Simulation summary

Task: estimate the PBEsol result for KPH in P1 (+3% uniaxial strain along [100]).
Answer: volume per atom 24.5 A^3/atom

Task: estimate the r2SCAN result for LaLi3Al2 in P6/mmm, No. 191 (remark: doubtful).
Answer: volume per atom 21.3 A^3/atom

Q: What does r2SCAN give for Cu2HgGeS2Se2 in Fmm2, No. 42?
A: The volume per atom is 21.5 A^3/atom.

Task: estimate the r²SCAN+D3(BJ) result for C5H5FIN in P2_1/m, No. 11 (at 1.5 GPa).
Answer: volume per atom 12.0 A^3/atom

Task: estimate the MACE-MPA-0 (machine-learned potential) result for alpha-rhombohedral boron (+0.8% uniaxial strain along [11-20]).
Answer: volume per atom 7.2 A^3/atom
In experiments on unstrained B (R-3m), the volume is 7.32 Å³/atom (diffraction).

Q: What does PET-OMat-S (machine-learned potential) give for RuCoSi4 in R-3m, No. 166 (at 5 GPa)?
A: The volume per atom is 13.6 A^3/atom.

Q: What does PBEsol give for Ni2In3 in P-3m1, No. 164 (+0.75% uniaxial strain along [11-20])?
A: The volume per atom is 17.4 A^3/atom.
In experiments on unstrained Ni2In3 (P-3m1), the volume is 17.65 Å³/atom (diffraction).

Task: estimate the HISS result for CaCuO2 in Cmmm, No. 65 (-1.5% biaxial strain in the (010) plane).
Answer: volume per atom 11.3 A^3/atom